DFT results

According to revPBE, RuPtNi2Ge4 (Pm) has a computed VBM–CBM gap of 0.00 eV. According to PBE0@PBE, marcasite-type OsAs2 has a computed VBM–CBM gap of 1.84 eV. When it is measured, the optical gap is 0.9 eV (298 K, diffuse reflectance). According to GGA-PBE, PdNiTe2Se2 (P2/m) (1 + 1 superlattice) has a computed VBM–CBM gap of 0.00 eV. According to HSE03, a sheet of InTe (two layers, parallel, Te over a hollow) has a computed VBM–CBM gap of 1.41 eV. According to RPBE, tulameenite (FePt2Cu) (remark: not the ground state) has a computed VBM–CBM gap of 0.00 eV. According to HSEsol, a 2D slab of MoSSe (bilayer, 0° twist, S atop Se) has a computed VBM–CBM gap of 1.62 eV. According to GGA-PBE, TaPbS2 (P63/mmc) has a computed VBM–CBM gap of 0.00 eV. Experiment gives TaPbS2 (P63/mmc) a band gap of 0 eV (a metal, no gap). According to LDA, InSn (P4/mmm) (1/1 SL) has a computed VBM–CBM gap of 0.00 eV. In the lab, InSn (phase not stated) shows a band gap of 0 eV (a metal, no gap). At the PBE+D3(BJ) level, TiSnS2TeSe (P3m1) (1/1 SL) shows a computed VBM–CBM gap of 0.00 eV. At the HSE06@PBE level, a 2D slab of ZrAsBr shows a computed VBM–CBM gap of 2.36 eV. According to PBE0+D3(BJ)-ATM, CuAgAl2Se4 (Pc) (2/2 SL) has a computed VBM–CBM gap of 2.74 eV. At the GLLB-SC level, a sheet of GaSe shows a computed VBM–CBM gap of 3.28 eV.